Calculated properties

## Li4WO5 (P-1, no. 2), lead atom occupying a lithium lattice site (Pb(Li)) (site 2 of 5), substitution level 1/16
r²SCAN+rVV10 results
computed width of the largest electronic gap close to EF: 2.775 eV
computed energy separation between the highest filled and lowest empty states: 0.000 eV
expt.: undoped Li4WO5 (P-1): optical gap = 4.12 eV (powder, absorption onset in UV-Vis diffuse reflectance)